Ag2Hg2P2Se7S (space group P1)
functional: r2SCAN
direction-averaged hole mass m_h (harmonic mean): 0.699 m_e
highest zone-center phonon frequency of the computed cell: 488.3 1/cm
excess enthalpy over a mechanical mixture of Pc AgHgPS4 and Pc AgHgPSe4: 2.029 meV atom⁻¹

Sr2AuAs (space group Fm-3m), in the Ca2AuAs lattice
functional: vdW-DF
lowest Γ-point phonon frequency excluding acoustic modes (imaginary reported as negative): 94.59 1/cm

FrTl2NbSe2S2 (space group Fmm2)
functional: r2SCAN+D3(BJ)-ATM
V/N: 32.8 Å3/atom

L21 MnCo2Al, -1.2% equibiaxial strain in (111)
functional: r2SCAN
magnetization M: 1.03 μ_B/atom
expt.: unstrained MnCo2Al (L2_1 Heusler, Fm-3m): saturation moment per atom = 1.01 μB

CoCu2SiSe4 (space group I-42m)
functional: r2SCAN
remark: not the ground state
magnetization M: 0.38 μ_B/atom

CdHgS2 (space group R3m)
functional: r2SCAN
density: 6.090 g/cm³
average nearest-neighbour interatomic distance: 2.552 angstrom
unit cell dimension a: 4.178 angstrom
c-axis lattice parameter: 20.40 angstrom
average distance from the S site to its 4 nearest neighbors: 2.556 angstrom

AuHg2AlS4 (space group I-42m)
functional: OFR2
remark: doubtful: the gap is so narrow that the bands may be crossed or inverted
calculated lowest direct band-gap energy E_dir: 0.026 eV

ScAuZnAl (space group F-43m)
functional: HSE06
formation energy: -0.57 eV/atom

CdCu2SnTe3Se (space group Cm)
functional: SevenNet-0 (machine-learned potential)
V/N: 29.7 Å3/atom

wurtzite MgTe (space group P63mc), +3% biaxial strain in the (0001) plane
functional: r2SCAN
energy relative to the unstrained structure: 12.19 meV atom⁻¹
average in-plane stress (σ_xx + σ_yy)/2 (tensile > 0): 1.875 GPa

YIr2Al3 (space group P6/mmm)
functional: PBEsol
density of states within about 0.2 eV of the Fermi energy: 0.559 states/eV per atom
G_VRH: 79.96 GPa
Young's modulus (Voigt–Reuss–Hill average): 204.5 GPa
C11: 238.7 GPa
C12: 89.52 GPa
C13: 100.8 GPa

zincblende AlSb, +1% uniaxial deformation along [110]
functional: RS-DDH
calculated lowest direct band-gap energy E_dir: 1.866 eV
expt.: unstrained AlSb (zincblende, F-43m): smallest direct gap = 2.3 eV (295 K, critical point E0, electroreflectance)

Mn6Ga2SnSi3 (space group Cmmm)
functional: PBEsol+SOC
magnetization M: 0.84 μ_B/atom

wurtzite BeTe (space group P63mc)
functional: PET-OMat-S (machine-learned potential)
mean κ_lat (T = 300 K): 61.33 W/m-K
κ_L (⊥ c, 300 K): 62.44 W/m-K
κ_L,c(300 K): 59.10 W/m-K
average κ_L at 300 K (isotopically pure): 118.1 W/m-K

MnCo4Ga3 (space group R-3m), -3.6% biaxial strain in the (0001) plane, other dimensions held
functional: r2SCAN
magnetization M: 0.67 μ_B/atom

Ba2BiSbO6 (space group R-3)
functional: PBEsol+U+D3(BJ)
calculated lowest direct band-gap energy E_dir: 2.794 eV

Mn2SiSe4 (space group Cmmm)
functional: optB86b-vdW+SOC
magnetization M: 0.00 μ_B/atom

Ba2Rh2Al (space group R-3m)
functional: r2SCAN
formation energy: -0.51 eV/atom

H-phase Ti2AlN, +2% uniaxial deformation along [1-100]
functional: TPSS
density of states within about 0.2 eV of the Fermi energy: 0.472 states/eV per atom

Ga3AlNAs3 (space group Pm), +1% equibiaxial strain in (001)
functional: GFN1-xTB (tight binding)
energy relative to the unstrained structure: 1.584 meV atom⁻¹
average in-plane stress (σ_xx + σ_yy)/2 (tensile > 0): 1.200 GPa

Mo3N (space group R-3c)
functional: r2SCAN+SOC
calculated VBM–CBM gap: 0.00 eV

VB2 (space group P63/mmc)
functional: r2SCAN
lowest Γ-point phonon frequency excluding acoustic modes (imaginary reported as negative): 153.8 1/cm

Ba2Sb (space group Fm-3m)
functional: HSE06
density of states within about 0.2 eV of the Fermi energy: 0.532 states/eV per atom
average Fermi velocity: 4.699 10⁵ m/s
G_VRH: 10.84 GPa
Young's modulus (Voigt–Reuss–Hill average): 28.42 GPa
C11: 48.23 GPa
C12: 13.50 GPa

K4GaI5 (space group I4)
functional: PBEsol
static dielectric constant ε_0: 9.2

InAl2Sb3 (space group I-4m2)
functional: HSE06
calculated lowest direct band-gap energy E_dir: 1.486 eV

Mg2ZnHg3Se3Te3 (space group Cm)
functional: PET-MAD-S 1.6 (machine-learned potential)
formation energy: -0.64 eV/atom

TiTaSi2 (space group P2/m)
functional: PBEsol
formation energy: -0.27 eV/atom

Nb4Mo3Ni (space group Pmmm)
functional: HSE06
remark: without LO-TO splitting
maximum zone-center phonon frequency (no LO-TO splitting): 265 1/cm

ordered In0.5Al0.5Ge (space group P4/mmm)
functional: r2SCAN
V/N: 20.7 Å3/atom

Zr2Mo (space group C2/m)
functional: PBEsol
density of states within about 0.2 eV of the Fermi energy: 1.315 states/eV per atom
average Fermi velocity: 3.446 10⁵ m/s
direction-averaged ω_p: 5.364 eV
⟨ρλ⟩ (orientational average): 7.450 10⁻¹⁶ Ω m²

chalcostibite CuSbS2, +1.2% equibiaxial strain in (100)
functional: PET-OMat-S+D3(BJ) (machine-learned potential)
mean κ_lat (T = 300 K): 2.945 W/m-K
average κ_L at 300 K (isotopically pure): 2.955 W/m-K
expt.: unstrained CuSbS2 (Pnma): thermal conductivity = 1.5 W/(m K) (300 K)

Pt2Mo-type MoNi2
functional: r2SCAN-L
formation energy: -0.07 eV/atom